Compound  Space group  System  Theory  V_0 (PBEsol) [Å^3/atom]  PBEsol formation enthalpy ΔH_f at 0 K [eV atom⁻¹]  experiment
Pd3ZnIn2  P-3m1  compare: mixture  GGA-PBEsol  16.05  -0.525  -
Heusler MgNi₂Sn  -  compare: unasked  GGA-PBEsol  14.13  -0.292  volume = 14.17 Å³/atom (diffraction)
InBi  P4/nmm  compare: structure  GGA-PBEsol  29.25  -0.013  volume = 29.88 Å³/atom (diffraction)
Ba2Mg17  R-3m  compare: elements  GGA-PBEsol  26.06  -0.068  -